First-principles data

Formula; Symmetry; Case; Functional; Remark; Result; experiment
Zn4PbS3Se2; #12; -; DFT-HSE06; doubtful: it includes the strain energy of another functional's geometry; energy of formation -0.58 eV per atom; -
SnGa2HgAs4; #121; -; PET-MAD-S 1.6 (machine-learned potential); -; "shear modulus (Hill average) 30.51 GPa; Young's modulus (Hill average) 78.08 GPa; elastic constant C11 84.69 GPa; elastic constant C12 45.04 GPa; elastic constant C13 46.14 GPa; elastic constant C33 86.97 GPa"; -
PtNi3; R-3m; +3% shear strain between [1-100] and [0001]; DFT-PBEsol; -; net moment 0.58 μB per atom; unstrained Ni0.75Pt0.25 (alloy): saturation moment per atom = 0.44 μB
Ga2CrTe4; #164; -; r2SCAN+rVV10; -; "density of states within about 0.2 eV of the Fermi level 0.342 states/eV per atom; spin polarisation near the Fermi level 58.65 %; largest spin moment on one atom 3.736 μB"; -
LuTeCl; #129; -; DFT-r2SCAN; -; "elastic constant C13 40.88 GPa; elastic constant C33 138.0 GPa; elastic constant C44 29.04 GPa; Poisson's ratio (Hill average) 0.298; longitudinal speed of sound in a polycrystal 3.847 km/s; transverse speed of sound in a polycrystal 2.063 km/s"; -
ordered Cs0.5Li0.5CuBr2; #23; ε = +1% along [100], all other strain components zero; DFT-HSE06; -; calculated band gap 3.71 eV; -
ScCu3Ga2O6; P-3m1; -; PET-MAD-S 1.6 (machine-learned potential); -; "elastic constant C44 29.64 GPa; Poisson's ratio (Hill average) 0.336; longitudinal speed of sound in a polycrystal 6.491 km/s; transverse speed of sound in a polycrystal 3.224 km/s; elastic Debye temperature 477.1 K"; -
cesium bisulfide; #11; lattice parameters set to CsHSe values; DFT-r2SCAN; -; "lowest optical phonon at the zone centre (negative if imaginary) 28.82 cm⁻¹; mean electronic relative permittivity 2.550; long-wavelength refractive index (mean over directions) 1.597"; -
Al2InNP2; #44; -; LAK; doubtful; hole mass (harmonic mean over directions) 0.372 m_e; -
ordered MgZn0.5Cd0.5PtO4; #44; -; DFT-HSE06; -; calculated smallest direct gap 2.708 eV; -
AlTiRu; #107; -; DFT-r2SCAN; -; net moment 0.32 μB per atom; -
Pd6GeSi2; #189; -; DFT-r2SCAN; -; density of states within about 0.2 eV of the Fermi level 0.191 states/eV per atom; -
boron nitride; #216; -; DFT-HSE06; -; calculated band gap 5.92 eV; band gap = 6.4 eV (zincblende, 300 K, indirect)
Sr2CuO3; Immm; +1% biaxial strain in the (010) plane; DFT-PBEsol; -; lowest optical phonon at the zone centre (negative if imaginary) 116.8 cm⁻¹; -
Ag2GeSTe2; #156; -; PET-OMat-S (machine-learned potential); -; energy of formation -0.04 eV per atom; -
BI3; P63/m; at 4 GPa; DD-RSH-CAM; -; calculated band gap 3.70 eV; -
Cs2GeF2Cl4; #139; (001) biaxial strain, ε = +3%; DFT-HSE06; -; calculated band gap 4.74 eV; -
ZrMg2N2; #164; -3% uniaxial deformation along [0001]; PET-OMat-S (machine-learned potential); without LO-TO splitting; top optical phonon 474 cm⁻¹; -
rocksalt gallium mononitride; -; +2% uniaxial deformation along [001]; GFN1-xTB (tight binding); -; volume 11.1 Å³ per atom; unstrained GaN (P63mc): volume = 11.52 Å³/atom (diffraction)
Co6N; #162; -; DFT-r2SCAN; -; lowest optical phonon at the zone centre (negative if imaginary) 153.4 cm⁻¹; -
AlSrB2O6; #148; -; DFT-PBEsol; -; "density of states within about 0.2 eV of the Fermi level 0.971 states/eV per atom; shear modulus (Hill average) 38.99 GPa; Young's modulus (Hill average) 104.1 GPa; elastic constant C11 235.2 GPa; elastic constant C12 80.34 GPa; elastic constant C13 79.31 GPa"; -
Ga2ZnSc; #166; -; DFT-PBEsol; -; energy of formation -0.36 eV per atom; -
MgInF3; #221; -; DFT (LDA); -; hole mass (harmonic mean over directions) 1.312 m_e; -
ZnSnO3; Amm2; -; DFT-HSE06; -; mean electron mass 0.29 electron masses; -